We ran DFT (PBE) on Cr6Cu2CN [Fm-3m] and found that its cell volume per atom is 11.0 A^3/atom.
When Zn6AsP2Br3 [P2] is calculated with DFT (PBEsol), the cell volume per atom is 21.3 A^3/atom.
We ran PET-OMAD-S (machine-learned potential) on ordered In0.25Ga0.75P0.25As0.75 [Pm] and found that its cell volume per atom is 23.3 A^3/atom.
We ran DFT (PBE) on HfTi3O8 [Cmmm] and found that its cell volume per atom is 11.2 A^3/atom.
When BiSbSeTe2 [C2/m] is calculated with PBE+D3(BJ), the cell volume per atom is 30.8 A^3/atom.
We ran r2SCAN meta-GGA on SrPbNiWO6 [F-43m] and found that its cell volume per atom is 12.4 A^3/atom.
When Na2Ag4NbBiTe8 [Amm2] is calculated with PET-OMAD-S (machine-learned potential), the cell volume per atom is 34.2 A^3/atom.
When CoPd3N [P4/mmm] is calculated with DFT (PBE), the cell volume per atom is 13.1 A^3/atom.
We ran PET-OMAD-S (machine-learned potential) on ScInF6 [R-3] and found that its cell volume per atom is 16.2 A^3/atom.
When ordered Al0.75In0.25Sb [P-43m] is calculated with DFT (PBE), the cell volume per atom is 31.7 A^3/atom.
When GaBP2 [R3m] is calculated with DFT-LDA, the cell volume per atom is 15.3 A^3/atom.
When In3Ga2AlSb6 [Pm] is calculated with DFT-LDA, the cell volume per atom is 30.8 A^3/atom.
We ran MACE-MPA-0 (machine-learned potential) on Au3CdPb [P3m1] and found that its cell volume per atom is 23.1 A^3/atom.
When ordered In0.4Ga0.6P [R3m] is calculated with DFT (PBEsol), the cell volume per atom is 22.2 A^3/atom.
When ordered Ga0.75Al0.25P0.5As0.5 [Cm] is calculated with PET-OMAD-S (machine-learned potential), the cell volume per atom is 21.5 A^3/atom.
When ZrWSi [P-62m] is calculated with r2SCAN meta-GGA, the cell volume per atom is 16.8 A^3/atom.
When AuCuIn [Cmcm] is calculated with SevenNet-l3i5 (machine-learned potential), the cell volume per atom is 17.5 A^3/atom.
When W3Ge2Si4 [C2/m] is calculated with MACE-MPA-0 (machine-learned potential), the cell volume per atom is 14.1 A^3/atom.
We ran PET-OMat-S+D3(BJ) (machine-learned potential) on Sn5C4Ge [I-4] and found that its cell volume per atom is 18.1 A^3/atom.
We ran SevenNet-0 (machine-learned potential) on AgPdZn2 [P2/m] and found that its cell volume per atom is 15.7 A^3/atom.
When HfZrGe2O8 [I-4m2] is calculated with SevenNet-l3i5+D3(BJ) (machine-learned potential), the cell volume per atom is 11.8 A^3/atom.
When niobium nitride (NbN) [Fm-3m] is calculated with DFT (PBE), the cell volume per atom is 10.8 A^3/atom. Experiment gives NbN (Fm-3m) a volume of 10.50 Å³/atom (diffraction).
When B1 sodium bromide is calculated with r2SCAN meta-GGA, the cell volume per atom is 26.4 A^3/atom. In the lab, it shows a volume of 26.64 Å³/atom (diffraction).
We ran revPBE+D3(BJ) on selenium (Se) [C2] and found that its cell volume per atom is 23.2 A^3/atom. As measured, Se (P21/c) has a volume of 29.81 Å³/atom (299 K, diffraction).